Calculated properties

DFT (PBEsol) gives HgMg3S3Te (#160) a cell volume per atom of 25.4 Å^3/atom.

MACE-MPA-0 (machine-learned potential) gives CoMo3Ni2Si3 (#156) a bulk modulus B_0 of 176 GPa.

DFT (PBEsol) gives HgZn4SeTe4 (Cm) (at 6 GPa) a computed smallest direct gap of 0.749 eV.

HSEsol gives Al5Cu3NiRh (#99) (under biaxial strain of -2% in the (100) plane) a computed energy band gap of 0.00 eV.

DFT (PBEsol) gives BeLi2SiTe4 (#1) a conduction-band effective mass of 0.50 m_e.

sX-LDA gives Ag2InS4Sc (#17) a computed smallest direct gap of 2.309 eV.

HSE06 hybrid DFT gives Ni2PdIn4 (R-3m) a cell volume per atom of 19.3 Å^3/atom.

DFT (PBEsol) gives BaSrHgSi (F-43m) a cell volume per atom of 30.6 Å^3/atom.

HSE06 hybrid DFT predicts that AgCl3Sn (#1) has a computed smallest direct gap of 4.209 eV.

DFT (PBEsol) gives Be2P3SbSn2 (#5) a softest optical mode frequency at q = 0 (negative if unstable) of 80.92 cm⁻¹.

MS2 predicts that AgCuCl6 (R-3) (at 1.5 GPa) has a computed energy band gap of 0.00 eV.

r2SCAN+D4 predicts that C6H8Cl6Cu2N4 (P-1) (-1.6% biaxial strain in the (001) plane) (remark: not the ground state) has a magnetization M of 0.08 μ_B/atom.

SG4 predicts that Cl4Cu4I2KRb (#6) has a computed energy band gap of 2.11 eV.

r2SCAN+D3(BJ) predicts that CSe2 (#136) (under 4 GPa pressure) has a softest optical mode frequency at q = 0 (negative if unstable) of 60.28 cm⁻¹.

DFT (PBEsol) gives MnRhAsO (Pmmn) (spins up-up-down-down) a computed energy band gap of 0.00 eV.

DFT (PBEsol) gives Mn3Ni7PdPt (#47) a formation energy of -0.10 eV atom⁻¹.

DFT (PBEsol) predicts that NbNi8 (#139) (under biaxial strain of +1.5% in the (100) plane) has a magnetization M of 0.08 μ_B/atom.

DFT-LDA gives S4SnZr (#12) (with the lattice vectors of ZrTiS4) a D(E) averaged from about 0.2 eV below to about 0.2 eV above E_F of 0.148 states/eV per atom.

r2SCAN meta-GGA gives KLaSn2O6 (P4/mmm) (+2.4% uniaxial strain along [100], other dimensions held) a longitudinal stress in uniaxial tension (+) or compression (−) of 6.606 GPa.

When RhV (P4/mmm) is measured, the volume is 13.58 Å³/atom (diffraction). r2SCAN meta-GGA predicts that RhV (#65) has a cell volume per atom of 13.4 Å^3/atom.

r2SCAN meta-GGA gives ordered ScSe0.2S0.8 (#71) a lattice parameter a of 3.719 angstrom, a cell length b of 5.266 angstrom, a c-axis lattice parameter of 18.59 angstrom, a density of 3.940 g/cc and a mean nearest-neighbour distance of 2.598 angstrom.

DFT (PBEsol) gives MnAgIn2Te4 (I-42m) (-1.5% biaxial strain in the (001) plane) a cell volume per atom of 32.7 Å^3/atom.

HSE06 hybrid DFT predicts that KRbSe5 (#8) has a computed energy band gap of 1.37 eV.

HSE06 hybrid DFT predicts that BiGaO2S (P4mm) has a conduction-band effective mass of 0.31 m_e.

DFT (PBEsol) predicts that VCd (P21/m) has an average nearest-neighbor distance at the 12-coordinate Cd site of 2.960 angstrom.

WC predicts that GeLi8O8Sn (#38) has a hole effective mass (harmonic mean over directions) of 1.562 m_e.

SevenNet-l3i5 (machine-learned potential) gives Sn2Pb3STe4 (C2/m) a polycrystalline shear modulus in the Voigt-Reuss-Hill approximation of 21.30 GPa, a VRH-averaged elastic modulus E of 54.04 GPa, a Poisson's ratio (Hill) of 0.269, a longitudinal wave speed c_L in a polycrystal of 3.065 km s⁻¹, a transverse elastic wave velocity in the polycrystal of 1.723 km s⁻¹ and an elastic Debye temperature θ_D of 179.0 K.

r2SCAN meta-GGA gives CoPu2 (#189) (under biaxial strain of +2.4% in the (0001) plane) (remark: doubtful: it relaxed to a cell whose proportions differ from the given one's by over 8%) a magnetization M of 3.55 μ_B/atom.

Measurements on unstrained SZn (hexagonal (C6v)) find an electron mass of 0.28 m_e (single crystal). vdW-DF2 gives 4H-SZn (sheared by +1.8% between the [0001] and [1-100] axes) a conduction-band effective mass of 0.14 m_e.

HSE06 hybrid DFT gives AgYIn2I6 (R3) (on the lattice of KYIn2I6) a computed energy band gap of 3.18 eV.

HSE06 hybrid DFT gives Cu2HgSiS4 (I-42m) (at 8 GPa) a volumetric strain of -8.444 %.

DFT (PBEsol) predicts that Ti5WRu4 (P4/mmm) has a D(E) averaged from about 0.2 eV below to about 0.2 eV above E_F of 0.488 states/eV per atom, a polycrystalline shear modulus in the Voigt-Reuss-Hill approximation of 107.0 GPa, a VRH-averaged elastic modulus E of 277.6 GPa, a C11 of 403.5 GPa, a C12 of 150.3 GPa and a C13 of 134.3 GPa.